DFT results

When RhMnLiO₄ [Imma] (+1% uniaxial strain along [100]) is calculated with PBE+U, the highest spin moment of any atom is 3.054 μ_B.

We ran DFT (PBEsol) on alpha-quartz silica [P3₂21] (at 3 GPa) and found that its electron band mass is 0.48 m_0. When SiO2 (amorphous) is measured, the electron mass is 0.5 m_e (film, tunnelling effective mass, thermally grown thin oxide, Fowler-Nordheim tunnelling).

We ran rVV10 on HgSnSeTe [Pm] (+1.6% biaxial strain in the (100) plane, other dimensions held) (remark: doubtful: the k-mesh, or the interpolation on it, may be too coarse) and found that its mean density of states in a window of roughly ±0.2 eV centred on EF is 0.443 states/eV per atom.

When HfCoLiO₄ [Imma] is calculated with PBE+U, the average volume per atom is 11.0 A^3/atom.

We ran DFT (PBE) on PdFe₇ [Cmmm] and found that its unit cell dimension a is 2.906 Å, its lattice parameter b is 4.163 Å, its c-axis length is 16.23 Å, its theoretical density is 8.410 g/cm³, its mean nearest-neighbor separation is 2.460 Å and its shortest Pd nearest-neighbour distance is 2.539 Å.

We ran DFT (PBE) on Hf₂Ba₂O₅S [I4/mmm] (-1.5% uniaxial strain along [110]) and found that its average volume per atom is 16.3 A^3/atom.

When NiKF₄ [C2/m] is calculated with PBE+U, the E_form is -2.35 eV per atom.

We ran HSE06 hybrid DFT on ordered In₀.₅Al₀.₅N [P3m1] and found that its computed VBM–CBM gap is 1.96 eV. In the lab, In0.5Al0.5N (alloy, wurtzite, P63mc) shows an optical gap of 2.56 eV (film, sputtered on sapphire, degenerate n-type 10^20-10^21 cm-3, Burstein-Moss shifted).

When CuCrS2 [R3m] (-1% biaxial strain in the (0001) plane) is calculated with DFT (PBEsol), the strain perpendicular to the (0001) plane is 0.726 %.

When trigonal Te [P3221] is calculated with DFT-LDA, the average volume per atom is 31.3 A^3/atom. Measurements on Te (P3221) find a volume of 33.94 Å³/atom (diffraction).

We ran revPBE on AuScO2 [P63/mmc] (+3% biaxial strain in the (0001) plane) and found that its computed direct gap Eg,dir is 2.361 eV.

We ran GW (G0W0 from LDA) on rock salt zinc oxide [Fm3̄m] (-1% biaxial strain in the (111) plane) and found that its computed VBM–CBM gap is 2.38 eV. In the lab, unstrained ZnO (phase not stated) shows a band gap of 3.2 eV (near room temperature).

We ran r2SCAN meta-GGA on ordered Mg₀.₂₅Zn₀.₇₅O [Imm2] and found that its computed direct gap Eg,dir is 2.023 eV. Measurements on Mg0.25Zn0.75O (alloy, wurtzite, P63mc) find a band gap of 3.8 eV (film, 300 K, optical absorption).

We ran DFT (PBEsol) on Y2ScAlO6 [P-6m2] (on the lattice of La2ScAlO6) and found that its directionally averaged hole effective mass (harmonic mean) is 1.252 m_0.

We ran DFT (PBEsol) on PbIn [Pm3̄m] and found that its average volume per atom is 27.8 A^3/atom.

We ran DFT (PBEsol) on ScGaO3 [R3c] and found that its lowest optical-branch frequency at the BZ center (negative for an imaginary mode) is 170.1 1/cm, its orientationally averaged electronic relative permittivity εr,∞ is 4.671, its n∞ (orientational average) is 2.161 and its birefringence Δn (ne − no) is -0.052.

We ran r2SCAN meta-GGA on In2Ga2AsSb3 [Pmm2] and found that its theoretical density is 5.539 g/cm³, its mean nearest-neighbor separation is 2.656 Å, its unit cell dimension a is 4.394 Å, its lattice parameter b is 4.410 Å, its c-axis length is 12.52 Å and its mean Ga-site bond distance (CN = 4) is 2.639 Å.

We ran DFT (PBEsol) on NbTi3C4 [Pmmm] (+1.2% biaxial strain in the (001) plane) and found that its average volume per atom is 10.4 A^3/atom.

We ran DFT (PBEsol) on CdZnO2 [I41/amd] (on the lattice of MgZnO2) and found that its mean nearest-neighbor separation is 2.000 Å and its mean Cd-site bond distance (CN = 6) is 2.181 Å.

We ran DFT (PBE) on CdNiY₄ [F4̄3m] and found that its E_form is -0.31 eV per atom.

When Ti₂HfBaO₇ [Imma] (at 12 GPa) is calculated with r2SCAN meta-GGA, the unit cell dimension a is 6.774 Å, the lattice parameter b is 7.260 Å, the c-axis length is 10.38 Å, the theoretical density is 6.811 g/cm³, the mean nearest-neighbor separation is 1.983 Å and the shortest Ti nearest-neighbour distance is 1.816 Å.

We ran DFT (PBE) on Ge₃N₂P₂ [Pm] (+2% biaxial strain in the (001) plane, other dimensions held) and found that its mean nearest-neighbor separation is 2.044 Å, its shortest P nearest-neighbour distance is 2.261 Å and its distance from phosphorus to the furthest atom in its first coordination sphere is 2.715 Å.

We ran DFT (PBEsol) on AlGa₂As₃ [P3m1] (+2.4% biaxial strain in the (0001) plane, other dimensions held) and found that its mean nearest-neighbor separation is 2.485 Å and its shortest As nearest-neighbour distance is 2.481 Å.

We ran SevenNet-l3i5 (machine-learned potential) on ordered Sn₀.₂₅Ge₀.₇₅Se [R3m] and found that its ΔE vs. Cm order is 6.777 meV/atom.